When InAlPSb (space group P-4m2) is calculated with r²SCAN, the hole effective mass m_h* harmonically averaged over directions is 0.169 m_e.
When rhombohedral Hg2PF (space group R3m) (pressure: 3 GPa) is calculated with GGA-PBEsol, the DOS within ~0.2 eV of E_F is 0.171 states/eV per atom.
When hexagonal RbAu4Al6 (space group P-6m2) is calculated with PET-OMat-S (machine-learned potential), the lowest zone-center optical phonon frequency (negative if imaginary) is 48.68 cm⁻¹.
We ran LDA on Ga2AlN3 (space group Cmc21) (-0.8% biaxial strain in the (001) plane) and found that its effective mass of electrons is 0.24 m_e.
We ran PET-MAD-S 1.6 (machine-learned potential) on W3Mo5N8 (space group Cm) (-1% biaxial strain in the (001) plane) and found that its elastic strain energy is 2.825 meV/atom and its average in-plane stress (tensile positive) is -4.566 GPa.
We ran GGA-PBE on hexagonal Hf3Al3C5 (space group P63/mmc) (pressure: 4 GPa) and found that its V/N is 11.8 A^3/atom.
We ran PBE+D3 on trigonal ordered Ga0.5Al0.5P (space group P3m1) (uniaxial strain ε = -1.5% along [11-20]) and found that its V/N is 20.6 A^3/atom.
We ran GGA-PBE on hexagonal Ag2P (space group P6/mmm) and found that its heat of formation is 0.41 eV per atom.
We ran GGA-PBEsol on tetragonal Ba2CaWO6 (space group I4/m) (-1.5% biaxial strain parallel to (110)) and found that its V/N is 14.4 A^3/atom. Measurements on unstrained Ba2CaWO6 (I4/m) find a volume of 14.76 Å³/atom (diffraction).
We ran LDA on Co2Au2In3Al3 (space group Pm) (+2.4% biaxial strain in the (001) plane, other dimensions held) (remark: doubtful) and found that its DOS within ~0.2 eV of E_F is 0.363 states/eV per atom.
When tetragonal AuCl (space group I41/amd) is calculated with PBE0@PBE, the calculated electronic band gap is 2.71 eV.
We ran PET-OMat-S (machine-learned potential) on hexagonal LaZn5 (space group P6/mmm) and found that its V/N is 18.4 A^3/atom. Measurements on it find a volume of 18.36 Å³/atom (296 K, diffraction).
When trigonal Cs2TiF6 (space group P-3m1) (+2.4% strain along the [1-100] axis, no transverse cell relaxation) is calculated with r²SCAN, the elastic strain energy is 0.822 meV/atom and the uniaxial stress (tension positive) is 1.099 GPa.
We ran GLLB-SC on orthorhombic LiC (space group Immm) (+3% biaxial strain parallel to (010)) (remark: doubtful: the differences between the cells may be largely numerical noise or rounding) and found that its hole effective mass m_h* harmonically averaged over directions is 2.024 m_e.
When hexagonal TiMoN2 (space group P63/mmc) (-3% biaxial strain parallel to (0001)) is calculated with GGA-PBE, the lowest zone-center optical phonon frequency (negative if imaginary) is 135.4 cm⁻¹.
When tetragonal ZnSnO2 (space group P4mm) (pressure: 6 GPa) is calculated with GGA-PBE, the calculated lowest direct band-gap energy E_dir is 1.297 eV.